First-principles data

Ba2AuInO4 (space group P4/mmm), Tl substituting for In, 1 in 4
functional: HSE
calculated largest gap near EF: 2.256 eV
calculated electronic gap between occupied and empty levels: 2.256 eV

NaScIn2Cl6 (space group R3, No. 146), Cd-for-In substitution (Cd_In) (site 2 of 2), substitution level 1/8
functional: r²SCAN
calculated largest gap near EF: 1.568 eV
calculated electronic gap between occupied and empty levels: 0.847 eV

SrAl2P2 (space group P63/mmc)
functional: HSE
calculated largest gap near EF: 0.682 eV
calculated electronic gap between occupied and empty levels: 0.682 eV

SnPt3S4Se4 (space group Cm, No. 8), neutral S antisite on the Pt site (S_Pt) (next to 3 S and 3 Se), simulation box of 36 atoms
functional: HSE06+D3(BJ)
calculated largest gap near EF: 0.785 eV
calculated electronic gap between occupied and empty levels: 0.785 eV

In2PAs (space group Pmm2)
functional: HSE
calculated largest gap near EF: 0.826 eV
calculated electronic gap between occupied and empty levels: 0.826 eV

hafnium trisulphide (HfS3) (space group P21/m, No. 11), Ir-for-Hf substitution (Ir_Hf), with 25% iridium
functional: HSE06+D3(BJ)
remark: doubtful
calculated largest gap near EF: 0.994 eV
experiment: undoped HfS3 (ZrSe3 type, P21/m): optical gap 1.95 eV (diffuse reflectance spectroscopy)

Hg3AsS4Cl (space group P63mc, No. 186), Br-for-Cl substitution (Br_Cl), substitution level 1/4
functional: DD-RSH-CAM
calculated largest gap near EF: 2.918 eV
calculated electronic gap between occupied and empty levels: 2.918 eV
experiment: Hg3AsS4Cl (P63mc): optical gap 2.41 eV (taken as an indirect gap, at room temperature, from a Tauc plot of absorption, on a single crystal)

LiLa2FeO6 (space group R-3), Pd substituting for Fe, 1 in 4
functional: HSE
remark: not the ground state
calculated largest gap near EF: 1.810 eV
calculated electronic gap between occupied and empty levels: 0.689 eV
total magnetic moment per cell: 10 μ_B
maximum spin magnetic moment on a single atom: 2.713 μ_B

BeAs2 (space group P21/c, No. 14)
functional: evGW0@r²SCAN
calculated largest gap near EF: 1.329 eV
calculated electronic gap between occupied and empty levels: 1.329 eV

ordered Ga0.25Al0.75P0.5As0.5 (space group Amm2, No. 38), neutral Al vacancy defect (Vac_Al) (site 2 of 2), simulation box of 32 atoms
functional: GGA-PBEsol
calculated largest gap near EF: 0.971 eV
calculated electronic gap between occupied and empty levels: 0.000 eV

Cd3STe2 (space group P1, No. 1), P-for-Te substitution (P_Te) (site 1 of 4), substitution level 1/8
functional: r²SCAN
calculated largest gap near EF: 0.662 eV
calculated electronic gap between occupied and empty levels: 0.000 eV

chalcopyrite CuGaTe2 (space group I-42d)
functional: HLE16
calculated largest gap near EF: 0.959 eV
calculated electronic gap between occupied and empty levels: 0.959 eV
experiment: band gap 1.24 eV (chalcopyrite, direct)

Ag4TeO4S (space group P213, No. 198), C-for-S substitution (C_S), substitution level 1/4
functional: DD-RSH-CAM
remark: doubtful: a hybrid seldom loses a moment, so this one has probably kept a false state from its start
calculated largest gap near EF: 0.774 eV
calculated electronic gap between occupied and empty levels: 0.774 eV
total magnetic moment per cell: 0.000 μ_B
maximum spin magnetic moment on a single atom: 0.273 μ_B

SrCaPI (space group R3m, No. 160), neutral P vacancy defect (Vac_P), simulation box of 28 atoms
functional: r²SCAN
calculated largest gap near EF: 0.999 eV
calculated electronic gap between occupied and empty levels: 0.000 eV

Be2PN3 (space group Cmc21, No. 36), Se-for-N substitution (Se_N) (next to 3 Be and 1 P), substitution level 1/18
functional: DFT-LDA
calculated largest gap near EF: 2.123 eV
calculated electronic gap between occupied and empty levels: 0.000 eV

SnGe8Si3 (space group P1, No. 1), Ga-for-Ge substitution (Ga_Ge) (site 6 of 8), substitution level 1/16
functional: HSE
calculated largest gap near EF: 0.399 eV
calculated electronic gap between occupied and empty levels: 0.000 eV

La2ScAlO6 (space group R3), neutral Al-on-La antisite (site 2 of 2), 30-atom cell
functional: GW (G0W0 from HSE06)
calculated largest gap near EF: 5.850 eV
calculated electronic gap between occupied and empty levels: 5.850 eV

Al11SiAs4Sb8 (space group Cm, No. 8)
functional: r²SCAN+rVV10
calculated largest gap near EF: 0.280 eV
calculated electronic gap between occupied and empty levels: 0.000 eV

ordered Cd0.2Hg0.2Zn0.6Te (space group P1, No. 1), neutral Hg self-interstitial (Hg_i), simulation box of 30 atoms
functional: HSE
calculated largest gap near EF: 0.985 eV
calculated electronic gap between occupied and empty levels: 0.985 eV

KBiSSe (space group R3m, No. 160), neutral Se self-interstitial (Se_i), simulation box of 28 atoms
functional: HSE
calculated largest gap near EF: 1.588 eV
calculated electronic gap between occupied and empty levels: 1.588 eV

Mg2Cd4Se3Te3 (space group Cm)
functional: r²SCAN+D3(BJ)
calculated largest gap near EF: 1.141 eV
calculated electronic gap between occupied and empty levels: 1.141 eV

indium(II) sulfide (InS) (space group Pnnm, No. 58), C-for-S substitution (C_S), with 25% carbon
functional: HISS
calculated largest gap near EF: 1.729 eV
calculated electronic gap between occupied and empty levels: 1.729 eV
experiment: undoped InS (orthorhombic, Pnnm): band gap 2.11 eV (single crystal, 10 K, optical absorption)

anticotunnite dilithium oxide, Ag-for-Li substitution (Ag_Li) (3-fold site), substitution level 1/32
functional: LDA+U
calculated largest gap near EF: 3.611 eV
calculated electronic gap between occupied and empty levels: 3.611 eV
experiment: undoped Li2O (Fm-3m): band gap 8.0 eV (single crystal)

Ga2S2Te (space group I41md, No. 109), C-for-Ga substitution (C_Ga), substitution level 1/16
functional: HSEsol
calculated largest gap near EF: 1.124 eV
calculated electronic gap between occupied and empty levels: 1.124 eV
total magnetic moment per cell: 1 μ_B
maximum spin magnetic moment on a single atom: 0.273 μ_B